Computed values

Crystal, Symmetry, System, Theory, Remark, Result, observed
rhombohedral NiAgAl2, No. 166, "(11-20) face, film 5.6 angstroms in thickness", r2SCAN+rVV10, -, workfunction 4.35 eV, -
trigonal Ir2AlSi2, No. 164, -, r²SCAN, -, "near-Fermi-level density of states (DOS, window half-width ≈ 0.4 eV) 0.210 states/eV per atom", -
monoclinic Mo4S6TeSe, No. 8, "neutral molybdenum vacancy defect (VMo) (site 4 of 4), supercell size: 24 atoms, reference: pure elements", r2SCAN+rVV10, doubtful: it includes the strain energy of another functional's geometry, energy of formation 5.01 eV, -
monoclinic WMoTe4, No. 12, -, optB88-vdW, -, hole conductivity effective mass (directional harmonic mean) 1.349 m_0, -
CuSe2, Pnnm, "(010) surface, 18.7 Å film", GGA-PBE, -, workfunction 5.07 eV, -
triclinic Hf2Ti4C3N3, No. 1, "phosphorus-on-carbon substitution (PC) (site 3 of 3), 1 out of 6", GGA-PBEsol, -, "near-Fermi-level density of states (DOS, window half-width ≈ 0.4 eV) 0.330 states/eV per atom", -
thortveitite-type In2Si2O7, -, "nitrogen-on-oxygen substitution (NO) (site 2 of 3), 4.76% N-doped", GGA-PBEsol, -, net μ_spin per cell 1 Bohr magnetons; largest atomic spin magnetic moment 0.499 Bohr magnetons, -
HfZr2N3, Immm, "(010) surface, 6.8 Å film", r²SCAN, doubtful: it includes the strain energy of another functional's geometry, surface energy 1.55 J/m2, -
monoclinic WMo2S6, No. 8, -, DFT-LDA, -, theoretical direct band gap 0.936 eV, -
tetragonal La2AuZn, No. 123, -, PET-OMat-S (machine-learned potential), -, bulk modulus B0 51 GPa, -
monoclinic InPbAl4, No. 10, -, GGA-PBE, -, "near-Fermi-level density of states (DOS, window half-width ≈ 0.4 eV) 0.474 states/eV per atom; ΔH_mix relative to InAl2 (P-3m1) and PbAl2 (P-3m1) 9.797 meV atom⁻¹", -
NiPt, -, "(110)-oriented film, roughly 8 Å in thickness, a {100} face of the cubic parent, outermost platinum substituted with gold", GGA-PBE, -, "near-Fermi-level density of states (DOS, window half-width ≈ 0.2 eV) 1.439 states/eV per atom; spin polarization near the Fermi level -67.82 %; largest atomic spin magnetic moment 0.688 Bohr magnetons", -
fcc Ni, -, -, DFT-LDA, -, net magnetization 0.65 μB/atom, saturation moment per atom = 0.6 μB (bulk)
TiMo2ReS8, Pmm2, "Se substituting for S (next to 2 Mo and 1 Ti), 1 in 16", MACE-MPA-0 (machine-learned potential), doubtful: it includes the strain energy of another functional's geometry, energy of substitution 0.19 eV, -
monoclinic MgSiO3, No. 12, -, MACE-MPA-0 (machine-learned potential), without LO-TO splitting, highest optical phonon frequency at Γ 951 cm^-1, "MgSiO3 (R-3): highest zone-centre phonon = 802 cm⁻¹ (powder, 293 K, Raman spectroscopy)"
low quartz (SiO2), -, "(0001) face, film 9.1 angstroms in thickness", HSE06@PBE, -, theoretical direct band gap 5.600 eV, "bulk SiO2 (P42/mnm): optical gap = 8.75 eV (single crystal, 290 K, optical absorption threshold)"
B19 TiPt, Pmma, "(100) surface, 9.3 Å film", GGA-PBE, -, "near-Fermi-level density of states (DOS, window half-width ≈ 0.2 eV) 1.249 states/eV per atom", -
orthorhombic Ge4SSe3, No. 26, -, DFT-LDA, -, electron effective mass m* 0.19 m_0, -
Ti, Fm-3m, "(001) surface, 8.2 Å film", PET-OMat-S (machine-learned potential), -, surface energy 1.36 J/m2, Ti (phase not stated): mean surface energy = 1.69 J/m² (at the melting point)
GaAl3S6, Cm, "(010) surface, 7.2 Å film", GGA-PBEsol, -, conduction band minimum below the vacuum level 4.37 eV, -
cristobalite-like GeSe2, I-42d, "(110) surface, 10.2 Å film", HSE06@PBE, -, VBM depth below vacuum 6.70 eV, -
tetragonal IrRhAl2, No. 123, "(110) face, film 4.2 angstroms in thickness", r²SCAN, -, surface energy 2.29 J/m2, -
orthorhombic HfPtSi, No. 62, "silver-on-platinum substitution (AgPt), 1 out of 8", BLYP, -, theoretical HOMO-LUMO energy gap ΔEHL 0.000 eV, -
NbIr3, -, "(111)-oriented film, thickness ~9 Å, Rh replacing the outermost Ir atoms", GGA-PBE, -, "near-Fermi-level density of states (DOS, window half-width ≈ 0.2 eV) 0.900 states/eV per atom", -
alpha-Ga2O3, -, "(0001) face, film 6.7 angstroms in thickness", GGA-PBE, doubtful: it includes the strain energy of another functional's geometry, surface energy 1.52 J/m2, -
TiPBr, -, two-dimensional crystal, GGA-PBEsol, doubtful, VBM depth below vacuum 5.25 eV, -
tetragonal Sn3N4, No. 141, "indium-on-tin substitution (InSn) (4-fold site), 1 out of 12", r²SCAN, -, length of lattice vector a 6.407 Å; cell length c 9.085 Å; average distance from the dopant site to its 4 nearest neighbors 2.155 Å; relative change in mean atomic volume 0.785 %, -
tetragonal KLaTi2O6, No. 121, -, GGA-PBE, -, cell volume per atom 12.2 Å³/atom, -
MgAgAs-type ScAuSn, -, "antimony-on-tin substitution (SbSn), 1 out of 8", GGA-PBE, doubtful: it includes the strain energy of another functional's geometry, energy of substitution 0.36 eV, -
orthorhombic IrCo2NiAl4, No. 47, -, WC, -, "near-Fermi-level density of states (DOS, window half-width ≈ 0.4 eV) 0.451 states/eV per atom; spin polarization near the Fermi level 7.33 %; largest atomic spin magnetic moment 0.292 Bohr magnetons", -
GaAlN2, C222, "Cd substituting for Al, under -1.5% of biaxial strain in the (110) plane ({100} on the underlying cubic axes), 1 in 8", GGA-PBEsol, "doubtful: the moment doesn't fit the electron count, so bands are partly filled on this k-mesh", net μ_spin per cell 0.587 Bohr magnetons; largest atomic spin magnetic moment 0.066 Bohr magnetons, -
CsCl-type CoSi, No. 221, "ruthenium-on-cobalt substitution (RuCo), 1 out of 16", GGA-PBE, doubtful, net μ_spin per cell 8.991 Bohr magnetons, -